Computed values

A (110)-oriented surface of zinc-blende SiGe (21.8 Å layer with hydrogen surface passivation) was studied in r2SCAN+rVV10, where its valence band maximum below the vacuum level equals 4.5 eV.
Within GGA-PBEsol, the (11-20) surface of Ge2SbAuTe5 in P3m1 (6.5 Å film) (remark: doubtful: the gap is so narrow that the bands may be crossed or inverted) is found to have a computed minimum direct energy gap of 0.081 eV.
Within PBE+D3(BJ), a neutral Se vacancy (site 1 of 3) in TaWSSe3 in P3m1 (24-atom cell) (remark: doubtful) is found to have an average DOS within approximately ±0.4 eV of the Fermi level of 0.336 states/eV per atom.
A (010)-oriented surface of GaIn₃P₄ in Cm (10.2 Å slab) was studied in r2SCAN+rVV10 (remark: doubtful: it includes the strain energy of another functional's geometry), where its surface energy σ equals 0.9 J/m².
A sheet of PbGeCTe in R3m (1 layer) was studied in rev-vdW-DF2, where its cleaving energy equals 0.5 J/m².
The (100) surface of PdNi4 in C2/m (10.8 Å film) was studied in r²SCAN, where its avg. NN distance r_NN equals 2.427 Å, its z_max − z_min of the slab's atomic positions equals 9.716 Å and its shortest interatomic distance equals 2.344 Å.
The (11-20) surface of Cu2InAlO4 in R-3m (7.7 Å film) was studied in RPBE+D3, where its valence band maximum below the vacuum level equals 4.3 eV.
A N-for-O substitution (N_O) in tungsten trioxide (WO₃) in Pm3̄m (16.7% N-doped) was studied in HSE, where its computed HOMO-LUMO energy gap ΔE_HL equals 0.000 eV, its net spin magnetic moment per cell equals 1 μ_B and its largest atomic spin magnetic moment equals 0.715 μ_B.
An Al-for-Si substitution (Al_Si) in Ge₅SiC₂ in R3m (on 1 of 4 sublattice sites) was studied in r²SCAN, where its average DOS within approximately ±0.4 eV of the Fermi level equals 0.131 states/eV per atom.
Within r2SCAN+D4, a neutral Al vacancy (site 1 of 2) in Ga2AlSb3 in P3m1 (36-atom cell, from the pure elements) (remark: doubtful: it includes the strain energy of another functional's geometry) is found to have an E_f of 2.7 eV.
Within MACE-MPA-0 (machine-learned potential), Pb2ZrNbO6 in P4/m is found to have an atomic volume of 14 Å³ per atom.
Within MACE-MPA-0 (machine-learned potential), a neutral H interstitial in zinc-blende GaAs in F-43m (32-atom cell, Ga-rich) is found to have an E_f of 1.2 eV.
Within WC, a (001)-oriented surface of face-centered cubic zirconium (8.9 Å slab) is found to have an average DOS within approximately ±0.2 eV of the Fermi level of 1.925 states/eV per atom.
A (0001)-oriented surface of hexagonal rubidium arsenide (5.4 Å slab) was studied in PET-OMat-S (machine-learned potential), where its surface energy σ equals 0.2 J/m².
Within GGA-PBEsol, a (101̄0)-oriented surface of TiZr₂N₃ in P3̄m1 (8.2 Å slab) is found to have a vacuum work function of 3.7 eV.
Within HSE06@PBE, the (10-10) surface of wurtzite CdSe in P63mc (11.2 Å film) is found to have a valence band maximum below the vacuum level of 6.2 eV. As measured, CdSe (wurtzite, P63mc) has an ionisation energy of 6.5 eV.
Within PET-OMat-S (machine-learned potential), an isolated sheet of MgCdCl₄ is found to have a heat of formation of -1.7 eV per atom.
Within GGA-PBE, a (110)-oriented surface of α-tin monosulfide (3.8 Å slab) is found to have a surface energy σ of 0.2 J/m².
Ge₂SbGaTe₅ in P3m1 was studied in rev-vdW-DF2, where its heat of formation equals -0.1 eV per atom.
Within PBE+D3, an Al-for-Ge substitution (Al_Ge) in GeSiN₂O in Cc (25% Al-doped) is found to have a net spin magnetic moment per cell of 0.963 μ_B and a largest atomic spin magnetic moment of 0.087 μ_B.
A slab cut parallel to the (112̄0) plane of cesium magnesium chloride (CsMgCl₃) (film thickness ~7 Å, plane indexed on the ordered lattice, H replacing the outermost Cl atoms) was studied in PBE0@PBE, where its computed electronic band gap equals 5.9 eV.
GaAlO3 in R3c was studied in PBE+D2, where its computed electronic band gap equals 4.0 eV. Experimentally, GaAlO3 (alloy, R-3c) has a band gap of 6.45 eV (film, XPS energy-loss onset).
A sheet of PbCdI4 in P2/m (2 layers) was studied in MS2, where its electron affinity χ equals 3.8 eV.
A (001)-oriented surface of C49 zirconium disilicide (3.7 Å slab) was studied in r²SCAN (remark: doubtful: it includes the strain energy of another functional's geometry), where its surface energy σ equals 1.6 J/m².
Within PET-OMat-S (machine-learned potential), a (112̄0)-oriented surface of B₂NP in R3m (5.8 Å slab) is found to have a surface energy σ of 0.0 J/m².
A Ti-for-Hf substitution (Ti_Hf) in Zr₂HfS₆ in P3̄m1 (on 1 of 4 sublattice sites) was studied in SCAN (remark: doubtful: it includes the strain energy of another functional's geometry), where its substitutional energy equals 1.1 eV.
Within WC, CoFe₄ in C2/m (remark: doubtful) is found to have an average DOS within approximately ±0.2 eV of the Fermi level of 1.599 states/eV per atom.
Within DFT-LDA, 4H-cadmium iodide in P6₃mc is found to have a CBM effective mass of 0.38 m_0.
Within r2SCAN+D3(BJ), Cs2Pb2Br5Cl in I4/mmm (remark: doubtful: it includes the strain energy of another functional's geometry) is found to have a heat of formation of -1.7 eV per atom.
A F-for-O substitution (F_O) (next to 1 Ge and 2 Hf) in hafnium germanate (HfGeO₄) in Cmmm (doped with 6.25% fluorine, biaxially strained by -0.8% in the ordered crystal's own (010) plane) was studied in GGA-PBEsol, where its lattice parameter a equals 6.447 Å, its lattice parameter b equals 6.630 Å, its c lattice constant equals 3.019 Å, its average nearest-neighbor distance at the 3-coordinate dopant site equals 2.084 Å and its atomic volume change ΔΩ/Ω_0 equals -0.118 %.
The (110) surface of TiNbGe4 in F222 (4.3 Å film) was studied in r²SCAN, where its vacuum work function equals 4.4 eV.
Within GGA-PBEsol, the (110) surface of beta-HgS in F-43m (6.2 Å film) is found to have a valence band maximum below the vacuum level of 5.5 eV. Experimentally, HgS (phase not stated) has an ionisation energy of 5.9 eV (photoelectric threshold).